Simulation summary

orthorhombic LaGaO3 in #62, +1.2% shear strain between [100] and [010] by r2SCAN (remark: without LO-TO splitting) → highest phonon wavenumber at q = 0 (without LO–TO splitting) 709 1/cm
Li4RaSb2 in #166 by r2SCAN (remark: without LO-TO splitting) → highest phonon wavenumber at q = 0 (without LO–TO splitting) 358 1/cm
Nb5Ir in #65 by PBEsol (remark: without LO-TO splitting) → highest phonon wavenumber at q = 0 (without LO–TO splitting) 256 1/cm
ZrCu2In in #225 by r2SCAN (remark: without LO-TO splitting) → highest phonon wavenumber at q = 0 (without LO–TO splitting) 192 1/cm
Mg5CdS2Se4 in P1 by MACE-MPA-0 (machine-learned potential) (remark: without LO-TO splitting) → highest phonon wavenumber at q = 0 (without LO–TO splitting) 309 1/cm
CsLi2As in Pmmn by PET-OMat-S (machine-learned potential) (remark: without LO-TO splitting) → highest phonon wavenumber at q = 0 (without LO–TO splitting) 425 1/cm
Y3GaAlN5 in #160 by r2SCAN (remark: without LO-TO splitting) → highest phonon wavenumber at q = 0 (without LO–TO splitting) 774 1/cm
BaCa2Br6 in #162, +2.4% uniaxial strain along [0001] by PBEsol (remark: without LO-TO splitting) → highest phonon wavenumber at q = 0 (without LO–TO splitting) 213 1/cm
ordered Ga0.5Al0.5P0.75Sb0.25 in #38 by GFN1-xTB (tight binding) (remark: without LO-TO splitting) → highest phonon wavenumber at q = 0 (without LO–TO splitting) 377 1/cm
GaAlSe3 in #155 by r2SCAN (remark: without LO-TO splitting) → highest phonon wavenumber at q = 0 (without LO–TO splitting) 307 1/cm
VCo3S4 in #215 by r2SCAN (remark: without LO-TO splitting) → highest phonon wavenumber at q = 0 (without LO–TO splitting) 472 1/cm
CdS in #136, -3.6% uniaxial strain along [110] by PBEsol (remark: without LO-TO splitting) → highest phonon wavenumber at q = 0 (without LO–TO splitting) 314 1/cm [experimental value: CdS (F-43m): highest zone-centre phonon 246 cm⁻¹ (film, 4.1 nm, 100 K, in situ resonant Raman)]